GLLB-SC predicts that defect chalcopyrite zinc gallium sulfide (+0.5% uniaxial strain along [100]) has an effective mass of electrons of 0.25 mₑ.

GGA-PBEsol gives BaTiO3 [P63/mmc] (on the lattice of BaMnO3) a mean nearest-neighbor separation of 2.120 Å and a Ti-site bond length averaged over the 6 nearest neighbours of 1.942 Å.

revTPSS predicts that Re3V3Pt2 [No. 187] has an average DOS within approximately ±0.2 eV of the Fermi level of 1.165 states/eV per atom.

LDA gives AlB3N4 [P-43m] a cell volume per atom of 6.8 Å3/atom.

RPBE predicts that PbAl2SnO6 [No. 155] (remark: doubtful: it includes the strain energy of another functional's geometry) has a formation energy per atom of -1.72 eV atom⁻¹.

GGA-PBEsol predicts that BaFe2PbO6 [No. 123] (-0.8% biaxial strain in the (001) plane) (remark: doubtful) has an average DOS within approximately ±0.2 eV of the Fermi level of 0.251 states/eV per atom, a spin polarisation near the Fermi level of -9.08 % and an E_strained − E_unstrained of 1.494 meV per atom.

GGA-PBEsol predicts that In2GeGa2Te5 [No. 160] (-1% biaxial strain in the (0001) plane) (remark: doubtful) has an E_strained − E_unstrained of 1.287 meV per atom.

LDA predicts that Zn4Ta2O9 [No. 165] (+1% biaxial strain in the (10-10) plane) has an effective mass of electrons of 0.50 mₑ.

GGA-PBEsol predicts that AlGa3N4 [No. 6] has a density ρ of 5.446 g/cm³ and a mean nearest-neighbor separation of 1.918 Å.

GGA-PBEsol gives FeCo2NiB2 [No. 42] (-2% biaxial strain in the (100) plane) a cell volume per atom of 8.3 Å3/atom.

PBE+D3(BJ) predicts that In7P5As2 [R3m] (+1% biaxial strain in the (0001) plane) has a cell volume per atom of 27.0 Å3/atom.

CHGNet 0.3.0+D3(BJ) (machine-learned potential) gives Ruddlesden-Popper Ba2SnO4 [I4/mmm] (-1.2% biaxial strain in the (001) plane) an E_strained − E_unstrained of 2.109 meV per atom and a half-trace of the in-plane stress tensor (compression negative) of -1.849 GPa.

PBE+D3(BJ) gives NbMo2HfS8 [P-6m2] a formation energy per atom of -1.11 eV atom⁻¹.

AM05 gives Ge2SeTe [No. 123] (at 1.5 GPa) a frequency of the lowest Γ-point optical mode (negative values denote imaginary frequencies) of -97.96 cm^-1.

In the lab, unstrained SnSe (orthorhombic Pnma (layered, black-phosphorus-like)) shows a hole mass of 0.2 m_e (Shubnikov-de Haas oscillations). LAK gives alpha-SnSe [Pnma] (+1.5% uniaxial strain along [100]) (remark: doubtful) a hole conductivity effective mass (directional harmonic mean) of 0.247 mₑ.

vdW-DF-cx gives a 2D slab of Ga2SeS (remark: doubtful) a VBM depth below vacuum of 6.01 eV.

HSE06@PBE gives alpha-mercury(I) molybdate (+2.4% uniaxial strain along [001]) a calculated lowest direct bandgap of 2.705 eV.

HSE gives a 2D slab of ZrTiS6 (+4.5% biaxial strain in its plane) (remark: doubtful) an E_vac − E_CBM of 4.82 eV.

r²SCAN gives InBSb2 [No. 160] (at 3 GPa) an average DOS within approximately ±0.2 eV of the Fermi level of 0.178 states/eV per atom and a mean carrier speed at the Fermi energy of 4.403 10⁵ m/s.

PET-OMat-S (machine-learned potential) predicts that TaSi3C4 [No. 156] has a G_VRH of 114.1 GPa, an E_VRH of 287.1 GPa, a C11 of 389.9 GPa, a C12 of 92.17 GPa, a C13 of 98.73 GPa and a C33 of 426.1 GPa.

In the lab, GeTe (Fm-3m) shows a volume of 27.16 Å³/atom (diffraction). PET-MAD-S 1.6 (machine-learned potential) gives alpha-germanium(II) telluride a cell volume per atom of 27.8 Å3/atom.

GGA-PBE gives Ge2ZrO6 [No. 71] a density ρ of 5.915 g/cm³, a mean nearest-neighbor separation of 1.961 Å, an a-axis lattice constant of 3.945 Å, a unit-cell edge length b of 4.989 Å, a unit-cell edge length c of 9.483 Å and a Ge-site bond length averaged over the 8 nearest neighbours of 2.145 Å.

PET-OMat-S (machine-learned potential) gives NiCuAl2 [No. 10] a G_VRH of 50.99 GPa, an E_VRH of 135.4 GPa, a Poisson's ratio (Hill) of 0.328, a longitudinal wave velocity of the polycrystalline aggregate of 5.947 km s⁻¹, an isotropic aggregate VS of 3.008 km s⁻¹ and a θD^el of 427.2 K.

r²SCAN+D3(BJ) predicts that ZnCdGaIn3O8 [R3m] has a C33 of 247.2 GPa, a C44 of 51.75 GPa, a Poisson's ratio (Hill) of 0.342, a longitudinal wave velocity of the polycrystalline aggregate of 5.880 km s⁻¹, an isotropic aggregate VS of 2.879 km s⁻¹ and a θD^el of 413.8 K.

LDA gives cubic indium mononitride (-3% biaxial strain in the (001) plane, other dimensions held) an E_strained − E_unstrained of 29.52 meV per atom and a half-trace of the in-plane stress tensor (compression negative) of -10.67 GPa.

GGA-PBEsol gives GaAl3N4 [No. 8] (-2.25% biaxial strain in the (001) plane) a hole conductivity effective mass (directional harmonic mean) of 0.669 mₑ and a half-trace of the in-plane stress tensor (compression negative) of -9.261 GPa.

GFN1-xTB (tight binding) predicts that InGa3N3Sb [No. 156] (-1% biaxial strain in the (0001) plane) has a cell volume per atom of 15.3 Å3/atom.

GGA-PBEsol gives PbSi3C2Ge2 [No. 8] a formation energy per atom of 0.33 eV atom⁻¹.

LAK gives HfTi4N5 [No. 71] an average DOS within approximately ±0.2 eV of the Fermi level of 0.402 states/eV per atom.

r²SCAN predicts that AsAlO3 [R3m] (at 6 GPa) has a hole conductivity effective mass (directional harmonic mean) of 1.380 mₑ.

In the lab, Sr2MgWO6 (I4/m) shows a = 5.588 Å (tetragonal perovskite, 298 K). GGA-PBEsol predicts that double perovskite strontium magnesium tungstate [No. 87] has an a-axis lattice constant of 5.556 Å, a unit-cell edge length c of 7.970 Å, a density ρ of 6.472 g/cm³ and a mean nearest-neighbor separation of 2.070 Å.

MACE-MPA-0 (machine-learned potential) predicts that AlYLu2O6 [R32] has a C44 of 32.63 GPa.